GLLB-SC run on GeBiInTe4, two-dimensional crystal, biaxial in-plane strain ε = +1% finished: calculated band gap = 0.95 eV
hybrid DFT (HSE06) run on rutile MgF2 [P4_2/mnm, tetragonal], P = 10 GPa finished: calculated band gap = 10.10 eV [observed: MgF2 (P42/mnm) at ambient pressure: band gap 12.4 eV (reflectance)]
DFT (PBE) run on GaInN2 [P3m1, trigonal], P3m1 site ordering, fraction of unlike pairs = 12% finished: calculated band gap = 0.15 eV [observed: In0.5Ga0.5N (alloy, wurtzite, P63mc): band gap 1.75 eV (film, 295 K, optical absorption)]
hybrid DFT (HSE06) run on Ru2CaPbO6 [I-42m, tetragonal] finished: calculated band gap = 0.00 eV
hybrid DFT (HSE06) run on PtSe2, sheet finished: calculated band gap = 1.99 eV
HSE06@PBE run on AlGaN2 [P4/mmm, tetragonal] finished: calculated band gap = 2.35 eV
LAK run on CrAgO2 [C2/m, monoclinic], -3% (100) biaxial strain finished: calculated band gap = 1.91 eV [observed: unstrained CrAgO2 (R-3m): band gap 1.68 eV]
hybrid DFT (HSE06) run on ScAgSTe [P1, triclinic] finished: calculated band gap = 1.93 eV